Calculated properties

When ZrNb4CrC6 (P2/m) is calculated with PBEsol+DMFT (remark: not the ground state), the long-time d-shell moment in the paramagnet (maximum over sites) is 1.446 Bohr magnetons and the maximum instantaneous local moment of a d shell is 2.318 Bohr magnetons.

We ran r2SCAN+SOC on BaTaRuAs2 (I-4m2) and found that its D(E) averaged from about 0.4 eV below to about 0.4 eV above EF is 0.474 states/eV per atom.

When the neutral iron vacancy (VFe) in CuMnFe4O8 (F-43m) (supercell size: 28 atoms) is calculated with GGA-PBEsol, the D(E) averaged from about 0.4 eV below to about 0.4 eV above EF is 0.812 states/eV per atom, the spin polarization near EF is -48.33 %, the total magnetization of the cell is 19.78 Bohr magnetons and the largest local spin magnetic moment μ_spin is 3.340 Bohr magnetons.

When hafnium-site scandium (ScHf) in CaY2HfP4 (P2/m) (substituted fraction x = 1/4) is calculated with r²SCAN, the D(E) averaged from about 0.4 eV below to about 0.4 eV above EF is 0.184 states/eV per atom.

When a (100) slab of Rb2NiCl5 (I4mm) (10.5 Å thick film) is calculated with GGA-PBEsol, the conduction band minimum below the vacuum level is 5.72 eV.

We ran r²SCAN on a neutral titanium-on-silicon antisite (TiSi) in TiSiO4 (P-42_1m) (48 atoms per supercell, pure elements as reference) and found that its formation enthalpy is -1.45 eV.

We ran MACE-MPA-0 (machine-learned potential) on CaCO3 (P-1) and found that its mean atomic volume is 12.6 Å³/atom. In the lab, CaCO3 (P-1) shows a volume of 11.35 Å³/atom (293 K, diffraction).

We ran rVV10 on a 2D sheet of LaHCl2 (R3m) (thickness 1 layer) and found that its energy of cleavage is 0.24 J m-2.

When a (100) slab of TlSe-type In0.5Ga0.5Te (12.4 Å thick film) is calculated with TM, the conduction band minimum below the vacuum level is 4.76 eV.

When a (11-20) slab of CuHfNS (R-3m) (3.6 Å thick film) is calculated with GGA-PBEsol, the conduction band minimum below the vacuum level is 4.42 eV.

We ran DFT-LDA on MgY2Sc (P4mm) and found that its D(E) averaged from about 0.2 eV below to about 0.2 eV above EF is 1.552 states/eV per atom and its average Fermi velocity is 1.935 10⁵ m/s.

We ran optPBE-vdW on a (010) film of Y3FeAg (about 8 Å thick (on the ordered crystal's own axes), with Au for the outermost Ag) and found that its vacuum work function is 3.09 eV.

When Ge2ZrSnS2Se6 (P1) is calculated with r2SCAN+rVV10, the E_f is -0.56 eV atom⁻¹.

When the neutral nitrogen vacancy (VN) in Ca3N (P6_3/mcm) (supercell size: 24 atoms) is calculated with r2SCAN+D3(BJ)-ATM, the D(E) averaged from about 0.4 eV below to about 0.4 eV above EF is 0.598 states/eV per atom.

When titanium-site hafnium (HfTi) (14-fold site) in Ti2Pt2Cu2InAl (P-4m2) (substituted fraction x = 1/8) is calculated with r²SCAN, the D(E) averaged from about 0.4 eV below to about 0.4 eV above EF is 0.397 states/eV per atom.

When a (010) slab of Hf2RuSi2 (C2/m) (4.0 Å thick film) is calculated with optB88-vdW, the D(E) averaged from about 0.2 eV below to about 0.2 eV above EF is 0.793 states/eV per atom.

We ran r²SCAN on a (11-20) slab of Ta2RuNiSi2 (R3m) (4.1 Å thick film) and found that its E_surf is 2.46 J m-2.

When indium-site silicon (SiIn) in Pd5In2Ge (Pbam) (substituted fraction x = 1/8) is calculated with GGA-PBEsol, the D(E) averaged from about 0.4 eV below to about 0.4 eV above EF is 0.371 states/eV per atom.

When manganese-site iron (FeMn) in a sheet of MnS2 (x_Fe = 8.33%) is calculated with r²SCAN, the vacuum work function is 6.01 eV.

We ran r2SCAN+SOC on Sr substituting for La (site 2 of 2) in La6IrCoPt2 (R3) (1 in 24) and found that its D(E) averaged from about 0.4 eV below to about 0.4 eV above EF is 0.746 states/eV per atom.

When the neutral gold vacancy (VAu) (10-fold site) in Ca3Au8Sn3 (P-1) (28 atoms per supercell, pure elements as reference) is calculated with r2SCAN+SOC (remark: doubtful: it includes the strain energy of another functional's geometry), the formation enthalpy is 0.70 eV.

When tin-site bismuth (BiSn) (site 1 of 4) in ordered Sn0.25Si0.25Ge0.5 (P3m1) (substituted fraction x = 1/12) is calculated with HSE, the calculated HOMO-LUMO gap is 0.000 eV.

We ran PET-MAD-S 1.6 (machine-learned potential) on Ca3LaGe2 (Pmc2_1) (remark: without LO-TO splitting) and found that its highest optical phonon frequency at Γ is 217 cm-1.

When KAgOsCl6 (P1) is calculated with HSE, the total magnetization of the cell is 6 Bohr magnetons and the largest local spin magnetic moment μ_spin is 1.367 Bohr magnetons.